C16H10F4I2N6O2 (P-1): theory against experiment

### Volume
| source | value | notes |
|---|---|---|
| r2SCAN+rVV10 | 11.46 Å³/atom | calculated |
| measured | 12.45 Å³/atom | 293 K, diffraction |